DFT results

r²SCAN gives RuCoTa in P63/mmc a volume per atom of 13.6 Å³/atom.

r²SCAN predicts that AlCoFeGe in F-43m has a volume per atom of 11.5 Å³/atom.

r²SCAN gives AcNaTe2O8 in I-4 a volume per atom of 14.8 Å³/atom.

r²SCAN gives Cu3KSe2 in C2/m a volume per atom of 19.6 Å³/atom.

r2SCAN+U+rVV10 predicts that hohmannite (Fe2O(SO4)2·8H2O) in P-1 has a volume per atom of 8.9 Å³/atom. As measured, it has a volume of 9.30 Å³/atom (diffraction).

r²SCAN gives NbAuIn2 in P4/mmm a volume per atom of 19.3 Å³/atom.

r²SCAN predicts that ZnHf6C4 in Cmcm has a volume per atom of 14.5 Å³/atom.

r²SCAN predicts that Ca2Cu2Ga in C2/c has a volume per atom of 20.5 Å³/atom.

r²SCAN gives AlGa3Ni4 in P4/mmm a volume per atom of 11.9 Å³/atom.

r2SCAN+rVV10 predicts that LiAcNI in R3m has a volume per atom of 25.2 Å³/atom.

r²SCAN gives BaBePH in P3m1 a volume per atom of 17.4 Å³/atom.

r²SCAN predicts that ZnIn2F4 in I4/mmm has a volume per atom of 16.8 Å³/atom.

r2SCAN+rVV10 gives C8H10FeO4 in P-1 a volume per atom of 8.9 Å³/atom. Experiment gives it a volume of 9.39 Å³/atom (298 K, diffraction).

r²SCAN predicts that EuH2P2O7 in C2/c has a volume per atom of 13.2 Å³/atom.

r2SCAN+rVV10 gives Tl2HfCl2F4 in C2/m a volume per atom of 20.8 Å³/atom.

r2SCAN+rVV10 gives C6H18Cl2N2O2Zn in P21 a volume per atom of 9.7 Å³/atom. In the lab, C6H18Cl2N2O2Zn (P21) shows a volume of 10.12 Å³/atom (diffraction).

r²SCAN gives Au5Pd6Zr in Cmmm a volume per atom of 16.4 Å³/atom.

r²SCAN predicts that magnesium orthostannate in Pbam has a volume per atom of 11.1 Å³/atom.

r2SCAN+U predicts that NpNaCl5 in C2/c has a volume per atom of 31.2 Å³/atom.

r²SCAN gives Ta3Nb7 in C2/m a volume per atom of 18.0 Å³/atom.

r²SCAN predicts that HgPdP2O7 in C2/c has a volume per atom of 13.9 Å³/atom.

r²SCAN predicts that PaBiCs2O6 in Fm-3m has a volume per atom of 16.6 Å³/atom.

r²SCAN predicts that SnTiZr in P-62m has a volume per atom of 20.9 Å³/atom.

r²SCAN gives Ca3CuZn8 in R3m a volume per atom of 18.0 Å³/atom.